When the (110) surface of zinc-blende AlAs [F-43m] (8.0 Å film) is calculated with GLLB-SC, the calculated lowest direct band-gap energy E_dir is 2.736 eV. Experiment gives bulk AlAs (zincblende, F-43m) a smallest direct gap of 2.95 eV (300 K).
We ran SevenNet-l3i5 (machine-learned potential) on the (100) surface of AuSn2 [Pbca] (10.4 Å film) and found that its E_surf is 0.31 J m⁻².
When the (110) surface of Heusler Co2MnGa [Fm-3m] (4.0 Å film) is calculated with PBEsol, the E_surf is 2.38 J m⁻².
We ran LAK on a freestanding sheet of Sb2 Se1 Te2 and found that its calculated largest energy gap near the Fermi level is 0.946 eV and its calculated ε(lowest unoccupied) − ε(highest occupied) is 0.946 eV.
We ran r2SCAN on a neutral vacant hafnium site (Va_Hf) (site 1 of 2) in Ge1 Hf2 O8 Si1 [I4̄] (supercell of 24 atoms) and found that its calculated largest energy gap near the Fermi level is 3.454 eV and its calculated ε(lowest unoccupied) − ε(highest occupied) is 0.000 eV.
We ran r2SCAN on Ni4Pt2Si3 [Amm2] and found that its calculated band gap is 0.00 eV.
We ran r2SCAN on a nitrogen-on-carbon substitution (N_C) (site 2 of 3) in C3 Ge3 Si4 Sn2 [P3m1] (dopant: N, 11.1%) and found that its calculated ε(lowest unoccupied) − ε(highest occupied) is 0.000 eV.
We ran r2SCAN on a selenium-on-phosphorus substitution (Se_P) in Al2 N1 P1 [C222] (at a (110) biaxial strain of +0.8% (ordered structure's axes), site fraction 1/8) and found that its mean density of states in a window of roughly ±0.4 eV centred on EF is 0.057 states/eV per atom.
We ran PBEsol on a germanium-on-aluminum substitution (Ge_Al) in Al2 F8 K1 Rb1 [Cmmm] (on 1 of 4 sublattice sites) and found that its total spin magnetic moment of the cell is 1 μ_B and its max. atomic spin moment ms is 0.223 μ_B.
When a (110) slab of Ga1 P1 (slab thickness = 11.7 Å) is calculated with PBE, the electron affinity χ is 4.12 eV. As measured, it has an electron affinity of 3.74 eV ((110) face, photoemission ionisation energy less the band gap).
We ran PBE on LaTaO4 [P2/c] and found that its ρ_calc is 7.554 g/cc, its mean nearest-neighbor separation is 2.018 angstrom, its lattice parameter along the a axis is 5.343 angstrom, its length of lattice vector b is 5.771 angstrom, its cell length c is 5.511 angstrom and its cell angle beta (conventional cell) is 96.77 °.
When a (010) slab of Au2 K1 Li1 S2 [Amm2] (slab thickness = 5.9 Å) is calculated with PBE (remark: doubtful: the cells may differ in a second way, such as a distortion that only some of them made, so their differences needn't come from the stated change), the electron affinity χ is 2.69 eV.
We ran PBEsol on Cu4 O1 S1 [P4̄3m] and found that its lattice parameter along the a axis is 4.529 angstrom, its ρ_calc is 5.402 g/cc, its mean nearest-neighbor separation is 1.875 angstrom and its min. internuclear distance is 1.833 angstrom.
We ran PBEsol on a silicon-on-aluminum substitution (Si_Al) (site 1 of 2) in Al2 Nb1 Ru4 Ti1 [P4/mmm] (on 1 of 8 sublattice sites) and found that its mean density of states in a window of roughly ±0.4 eV centred on EF is 0.552 states/eV per atom.
We ran optB86b-vdW on a (110) slab of Al1 Sb1 (slab thickness = 8.7 Å) (remark: doubtful: it includes the strain energy of another functional's geometry) and found that its E_surf is 0.71 J m⁻².
When K2 Li1 Na1 O12 Ta4 [Amm2] is calculated with PBEsol (remark: doubtful), the hole conductivity effective mass (directional harmonic mean) is 1.692 m_0.
When In1 Na3 [I4/mmm] is calculated with LDA, the mean density of states in a window of roughly ±0.4 eV centred on EF is 0.484 states/eV per atom.
We ran LDA on a sheet of BN [Fmm2] (4 layers) and found that its electron effective mass is 0.41 m_0.
We ran MACE-MPA-0 (machine-learned potential) on a (001) slab of pyrite-type PtBi₂ (slab thickness = 13.4 Å) and found that its E_surf is 0.44 J m⁻².
When a (001) slab of C5 Ta3 V2 [Immm] (slab thickness = 15.3 Å) is calculated with PBE (remark: doubtful: it includes the strain energy of another functional's geometry), the E_surf is 3.54 J m⁻².
When the (10-10) surface of HfZr2N3 [P-3m1] (8.3 Å film) is calculated with vdW-DF-C09, the mean density of states in a window of roughly ±0.2 eV centred on EF is 0.498 states/eV per atom.
We ran LDA on a freestanding sheet of Ge1 Sb2 Se4 [R3m] (1-layer slab) and found that its cleavage energy is 0.45 J m⁻².
We ran r²SCAN+SOC on a (010) slab of C3 Hf1 Nb1 Ta1 [Imm2] (slab thickness = 9.0 Å) (remark: doubtful: it includes the strain energy of another functional's geometry) and found that its E_surf is 1.61 J m⁻².
When Ag1 As4 Au3 O12 [C2] is calculated with PBE+D3 (remark: doubtful: it includes the strain energy of another functional's geometry), the AgAsO₃–AuAsO₃ mixing energy (C2/c endmembers as reference) is 18.21 meV per atom.
We ran PBE on a (001) slab of γ-LiAlO₂ (slab thickness = 9.4 Å) and found that its E_surf is 1.58 J m⁻².
When a freestanding sheet of 4H-SnSe₂ (number of layers: 5) is calculated with HSE06@PBE (remark: doubtful), the ionization potential (IP) is 6.19 eV.
When a (110)-oriented film of Si4 Ta1 Ti1 (~8 Å thick, indexed on the ordered crystal's axes, outermost Si replaced by Ge) is calculated with r2SCAN, the vacuum work function is 4.25 eV.
When a (100) slab of Ga1 Sb1 [I4̄m2] (slab thickness = 8.3 Å) is calculated with PBE, the mean nearest-neighbor separation is 2.847 angstrom, the film thickness (nucleus to nucleus) is 5.815 angstrom and the min. internuclear distance is 2.805 angstrom.
We ran LDA on a (001) slab of Nb1 Ta1 W2 [C2/c] (slab thickness = 4.6 Å) and found that its calculated band gap is 0.00 eV.
When a freestanding sheet of S1 Se1 Sn1 [P2₁/m] (1-layer slab) is calculated with PBE+D3(BJ), the electron affinity χ is 5.18 eV.
When a neutral scandium-on-gallium antisite defect (Sc_Ga) (site 2 of 2) in Al1 Ga2 O6 Sc1 [Cm] (30 atoms per supercell, pure elements as reference) is calculated with PBEsol, the E_f is -3.93 eV.
When a (110) slab of L10 NiZn [P4/mmm] (slab thickness = 9.6 Å) is calculated with LDA (remark: doubtful), the mean density of states in a window of roughly ±0.2 eV centred on EF is 0.356 states/eV per atom.